Calculated properties

DFT (PBEsol) gives α-GeTe in R3m (-1.6% biaxial strain in the (0001) plane) a G_VRH of 36.01 GPa, an E_Hill of 85.82 GPa, a single-crystal elastic constant C11 of 113.8 GPa, a single-crystal elastic constant C12 of 22.42 GPa and a single-crystal elastic constant C13 of 27.22 GPa. In experiments on unstrained GeTe (R3m), the shear modulus is 23.4 GPa (ultrasonic pulse-echo time of flight). In experiments on unstrained GeTe (rhombohedral, R3m), the Young's modulus is 58.5 GPa (ceramic, 300 K, derived from ultrasonic sound velocities). DFT (PBEsol) predicts that ZB gallium arsenide (+2.4% uniaxial strain along [110]) has a G_VRH of 42.26 GPa, an E_Hill of 104.4 GPa, an E_strain of 4.160 meV atom⁻¹, a Poisson's ratio (Voigt–Reuss–Hill average) of 0.235 and a speed of sound (longitudinal, polycrystalline) of 4.833 km/s. Measurements on unstrained GaAs (F-43m) find a Young's modulus of 117 GPa and a longitudinal speed of sound of 5.24 km/s. Measurements on unstrained GaAs (sphalerite, F-43m) find a Poisson's ratio of 0.29. Measurements on unstrained GaAs (zincblende, F-43m) find a shear modulus of 48.8 GPa (isotropic polycrystal average). DFT (PBEsol) predicts that wurtzite beryllium oxide in P6₃mc (at 10 GPa) has a G_VRH of 161.5 GPa, an E_Hill of 400.2 GPa, a single-crystal elastic constant C11 of 485.4 GPa, a single-crystal elastic constant C12 of 162.0 GPa and a single-crystal elastic constant C13 of 118.9 GPa. In the lab, BeO (P63mc) at ambient pressure shows a shear modulus of 168 GPa (isotropic average of measured elastic constants), a Young's modulus of 310 GPa (ceramic, 98% BeO) and a C12 of 126.5 GPa (single crystal, 300 K). In the lab, BeO (bromellite, P63mc) at ambient pressure shows a C11 of 470 GPa (298 K) and a C13 of 88 GPa. PET-OMAD-S (machine-learned potential) gives Na₄HCl₃ in Pm-3m a G_VRH of 15.81 GPa, an E_Hill of 39.34 GPa, a highest phonon frequency at q = 0 for the cell used in the calculation of 412.6 cm⁻¹, a Poisson's ratio (Voigt–Reuss–Hill average) of 0.244, a speed of sound (longitudinal, polycrystalline) of 4.856 km/s and a v_t (polycrystal) of 2.826 km/s. DFT (PBEsol) predicts that BaGaGeH in P3m1 has a G_VRH of 39.19 GPa, an E_Hill of 93.05 GPa, a single-crystal elastic constant C11 of 123.3 GPa, a single-crystal elastic constant C12 of 22.60 GPa and a single-crystal elastic constant C13 of 27.24 GPa. PET-OMAD-S (machine-learned potential) gives Rb3KBr4 in Pm-3m a G_VRH of 7.17 GPa, an E_Hill of 18.43 GPa, a highest phonon frequency at q = 0 for the cell used in the calculation of 93.65 cm⁻¹, an E_mix (ref. KBr and RbBr, both Fm-3m) of 4.927 meV atom⁻¹, a Poisson's ratio (Voigt–Reuss–Hill average) of 0.285 and a speed of sound (longitudinal, polycrystalline) of 2.698 km/s. DFT (PBEsol) gives SnSi3 in P-4m2 a G_VRH of 46.93 GPa, an E_Hill of 116.8 GPa, a single-crystal elastic constant C11 of 146.7 GPa, a single-crystal elastic constant C12 of 29.25 GPa, a single-crystal elastic constant C13 of 52.56 GPa and a single-crystal elastic constant C33 of 122.7 GPa. DFT (PBEsol) gives Be₃HgTe₄ in P-43m a G_VRH of 28.29 GPa, an E_Hill of 72.50 GPa, a highest phonon frequency at q = 0 for the cell used in the calculation of 475.5 cm⁻¹, an E_mix (ref. HgTe and BeTe, both F-43m) of 57.05 meV atom⁻¹, a Poisson's ratio (Voigt–Reuss–Hill average) of 0.281 and a speed of sound (longitudinal, polycrystalline) of 3.894 km/s. PET-OMAD-S (machine-learned potential) gives scheelite-type strontium molybdate in I4₁/a a G_VRH of 32.40 GPa, an E_Hill of 84.08 GPa, a single-crystal elastic constant C11 of 115.9 GPa, a single-crystal elastic constant C12 of 60.46 GPa, a single-crystal elastic constant C13 of 43.88 GPa and a single-crystal elastic constant C33 of 100.1 GPa. Measurements on it find a shear modulus of 36.37 GPa (298 K, Hill average from single-crystal elastic constants, ultrasonic pulse), a Young's modulus of 87 GPa, a C11 of 119 GPa (tetragonal, single crystal, 298 K), a C12 of 59.85 GPa (single crystal), a C13 of 48 GPa (ultrasound velocities) and a C33 of 104.2 GPa (tetragonal). PET-MAD-S 1.6 (machine-learned potential) gives W2BSi in P-6m2 a G_VRH of 140.3 GPa, an E_Hill of 352.6 GPa, a single-crystal elastic constant C11 of 366.4 GPa, a single-crystal elastic constant C12 of 127.4 GPa, a single-crystal elastic constant C13 of 200.9 GPa and a single-crystal elastic constant C33 of 412.1 GPa. DFT (PBEsol) gives YPb₃S₄ in Pm-3m a G_VRH of 21.60 GPa, an E_Hill of 58.39 GPa, a highest phonon frequency at q = 0 for the cell used in the calculation of 170.9 cm⁻¹, an E_mix (ref. YS and PbS, both Fm-3m) of 106.0 meV atom⁻¹, a Poisson's ratio (Voigt–Reuss–Hill average) of 0.351 and a speed of sound (longitudinal, polycrystalline) of 3.648 km/s. DFT (PBEsol) gives Pb₂SnSe₃ in I4/mmm a G_VRH of 30.57 GPa, an E_Hill of 77.23 GPa, a single-crystal elastic constant C11 of 93.26 GPa, a single-crystal elastic constant C12 of 57.71 GPa, a single-crystal elastic constant C13 of 11.55 GPa and a single-crystal elastic constant C33 of 140.8 GPa. DFT-LDA gives antifluorite lithium sulfide a G_VRH of 36.33 GPa, an E_Hill of 86.35 GPa, a single-crystal elastic constant C11 of 92.38 GPa, a single-crystal elastic constant C12 of 23.07 GPa, a single-crystal elastic constant C44 of 37.50 GPa and a highest phonon frequency at q = 0 for the cell used in the calculation of 520.4 cm⁻¹. DFT (PBEsol) predicts that HgF2 in Fm-3m has a G_VRH of 13.86 GPa, an E_Hill of 39.77 GPa, a single-crystal elastic constant C11 of 151.7 GPa, a single-crystal elastic constant C12 of 76.69 GPa and a single-crystal elastic constant C44 of 6.04 GPa. PET-OMAD-S (machine-learned potential) predicts that CsCl-type cesium iodide has a G_VRH of 8.13 GPa, an E_Hill of 19.92 GPa, a single-crystal elastic constant C11 of 25.15 GPa, a single-crystal elastic constant C12 of 5.59 GPa, a single-crystal elastic constant C44 of 7.18 GPa and a highest phonon frequency at q = 0 for the cell used in the calculation of 66.22 cm⁻¹. As measured, it has a shear modulus of 7.24 GPa (CsCl type, 298 K, Hill average of measured single-crystal constants, ultrasonic pulse), a Young's modulus of 18 GPa, a C11 of 24.46 GPa (CsCl type, single crystal, 298 K), a C12 of 6.61 GPa (CsCl type, single crystal, 298 K) and a C44 of 6.29 GPa (CsCl type, single crystal, 298 K, adiabatic). DFT (PBEsol) gives K₄BeSb₂ in R-3m a G_VRH of 5.47 GPa, an E_Hill of 14.55 GPa, a single-crystal elastic constant C11 of 24.98 GPa, a single-crystal elastic constant C12 of 8.80 GPa and a single-crystal elastic constant C13 of 5.89 GPa. PET-OMAD-S (machine-learned potential) gives Ag in Fm-3m a G_VRH of 40.63 GPa, an E_Hill of 108.8 GPa, a single-crystal elastic constant C11 of 148.2 GPa, a single-crystal elastic constant C12 of 94.60 GPa, a single-crystal elastic constant C44 of 53.71 GPa and a highest phonon frequency at q = 0 for the cell used in the calculation of 174.1 cm⁻¹. When it is measured, the shear modulus is 27 GPa, the Young's modulus is 79 GPa (polycrystal, 291 K, worked, static or longitudinal vibrations), the C11 is 124 GPa (single crystal, 300 K), the C12 is 92 GPa (cubic, 298 K) and the C44 is 46 GPa (cubic, single crystal, 298 K). PET-OMAD-S (machine-learned potential) gives BeZnSe2 in P-4m2 a G_VRH of 38.24 GPa, an E_Hill of 96.76 GPa, a highest phonon frequency at q = 0 for the cell used in the calculation of 518.7 cm⁻¹, an E_mix (ref. ZnSe and BeSe, both F-43m) of 22.19 meV atom⁻¹, a Poisson's ratio (Voigt–Reuss–Hill average) of 0.265 and a speed of sound (longitudinal, polycrystalline) of 4.921 km/s. PET-OMAD-S (machine-learned potential) predicts that AlB2-type ZrB2 in P6/mmm (at 2.5 GPa) has a G_VRH of 206.8 GPa, an E_Hill of 476.1 GPa, a single-crystal elastic constant C11 of 523.9 GPa, a single-crystal elastic constant C12 of 48.07 GPa, a single-crystal elastic constant C13 of 135.0 GPa and a single-crystal elastic constant C33 of 368.9 GPa. As measured, ZrB2 (P6/mmm) at ambient pressure has a shear modulus of 220 GPa (ceramic), a Young's modulus of 500 GPa (ceramic, 298 K, hot-pressed, transverse direction, some anisotropy, pulse-echo), a C11 of 567.8 GPa (single crystal, 300 K), a C12 of 56.9 GPa (single crystal, 300 K), a C13 of 120.5 GPa (single crystal, 300 K) and a C33 of 436.1 GPa (single crystal, 300 K). PET-OMAD-S (machine-learned potential) gives InScN₂ in R3m a G_VRH of 45.13 GPa, an E_Hill of 121.9 GPa, a single-crystal elastic constant C11 of 216.3 GPa, a single-crystal elastic constant C12 of 106.0 GPa, a single-crystal elastic constant C13 of 89.91 GPa and a single-crystal elastic constant C33 of 223.7 GPa. PET-OMAD-S (machine-learned potential) predicts that YTl in Pm-3m (on the lattice of MgTl) has a G_VRH of 18.51 GPa, an E_Hill of 52.03 GPa, a single-crystal elastic constant C11 of 92.47 GPa, a single-crystal elastic constant C12 of 91.58 GPa, a single-crystal elastic constant C44 of 59.56 GPa and a Poisson's ratio (Voigt–Reuss–Hill average) of 0.406. DFT (PBEsol) predicts that InGa₃Sb₄ in P-43m has a G_VRH of 26.77 GPa, an E_Hill of 67.92 GPa, a highest phonon frequency at q = 0 for the cell used in the calculation of 208.9 cm⁻¹, an E_mix (ref. GaSb and InSb, both F-43m) of 13.06 meV atom⁻¹, a Poisson's ratio (Voigt–Reuss–Hill average) of 0.268 and a Vickers hardness (empirical model) of 4.043 GPa. PET-OMAD-S (machine-learned potential) gives C15 SrAl₂ a G_VRH of 35.79 GPa, an E_Hill of 86.42 GPa, a single-crystal elastic constant C11 of 97.78 GPa, a single-crystal elastic constant C12 of 24.91 GPa, a single-crystal elastic constant C44 of 35.37 GPa and a Poisson's ratio (Voigt–Reuss–Hill average) of 0.207. DFT (PBEsol) predicts that GaBP₂ in P-4m2 (-0.5% biaxial strain in the (001) plane) has a G_VRH of 84.45 GPa, an E_Hill of 205.6 GPa, a single-crystal elastic constant C11 of 242.5 GPa, a single-crystal elastic constant C12 of 36.77 GPa and a single-crystal elastic constant C13 of 74.86 GPa.